Computed values

With DFT (r2SCAN), we obtain for BaZnGa (P63/mmc, No. 194) a theoretical electronic band gap of 0.00 eV.
Calculations on Sb2AsS2 (C2/m, No. 12) (at 1 GPa) with DFT (r2SCAN) yield a theoretical electronic band gap of 0.27 eV.
With TASK, we obtain for ScInN2 (Pmmn, No. 59) a theoretical electronic band gap of 2.64 eV.
Calculations on Mg2Ge3S3Se2 (R-3m) with DFT (PBEsol) yield a theoretical electronic band gap of 0.58 eV.
With hybrid DFT (HSE06), we obtain for Ba2HfZrO6 (Fm-3m) (at 20 GPa) a theoretical electronic band gap of 5.14 eV.
Calculations on Hf2P2TeSe (Imm2, No. 44) with HISS+SOC yield a theoretical electronic band gap of 0.00 eV.
With BLYP+D3(BJ), we obtain for Hg8SeTe7 (P-4m2, No. 115) a theoretical electronic band gap of 0.00 eV.
With AM05, we obtain for Ba4PI4Br (C2/m, No. 12) (+1.6% biaxial strain in the (100) plane) a theoretical electronic band gap of 1.77 eV.
In experiments on unstrained SrAg2GeS4 (tetragonal), the band gap is 1.73 eV. Calculations on SrAg2GeS4 (I222) (on the lattice of BaAg2GeS4) with DFT (r2SCAN) yield a theoretical electronic band gap of 0.97 eV.
With hybrid DFT (HSE06), we obtain for MgNb2Ti (P4/mmm, No. 123) a theoretical electronic band gap of 0.00 eV.
Calculations on Tl3Ga3S3Te2Se (P31m, No. 157) with mTASK yield a theoretical electronic band gap of 0.36 eV.
Calculations on Rb2HfCl2I4 (C2/m) (+0.5% uniaxial strain along [100]) with hybrid DFT (HSE06) yield a theoretical electronic band gap of 3.37 eV.
Calculations on BeHg3S4 (I-42m, No. 121) with GW (G0W0@r²SCAN) yield a theoretical electronic band gap of 1.31 eV.
Measurements on AlPt (cubic chiral B20 (FeSi type), P213) find a band gap of 0 eV (metallic, no gap). With PBEsol+SOC, we obtain for AlPt (Pmma, No. 51) a theoretical electronic band gap of 0.00 eV.
With MGGAC, we obtain for VMoSi2 (Pmm2) a theoretical electronic band gap of 0.00 eV.
With hybrid DFT (HSE06), we obtain for Rb3CdH5 (I4/mcm, No. 140) (+1.6% biaxial strain in the (001) plane) a theoretical electronic band gap of 4.17 eV.
Calculations on Al2TeSe4 (I4/m, No. 87) (-3% uniaxial strain along [110], other dimensions held) with evGW0@r²SCAN yield a theoretical electronic band gap of 2.66 eV.
Calculations on Mg4RhCd (P4/mmm, No. 123) with hybrid DFT (HSE06) yield a theoretical electronic band gap of 0.00 eV.
With DFT (LDA), we obtain for CdZnO2 (C222, No. 21) a theoretical electronic band gap of 0.00 eV.
Calculations on In5AlAs2Sb4 (P3m1, No. 156) with SG4 yield a theoretical electronic band gap of 0.00 eV.
In experiments on TiAl3 (phase not stated), the band gap is 0 eV (metallic, no gap). With PBEsol+SOC, we obtain for titanium trialuminide (P63/mmc, No. 194) a theoretical electronic band gap of 0.00 eV.
With DFT (r2SCAN), we obtain for Sr2LiSi (Amm2, No. 38) a theoretical electronic band gap of 0.00 eV.
Calculations on Ti6Al2N (P-3m1, No. 164) with DFT (LDA) yield a theoretical electronic band gap of 0.00 eV.
Calculations on TiPtSe4 (P-3m1, No. 164) with rVV10 yield a theoretical electronic band gap of 0.00 eV.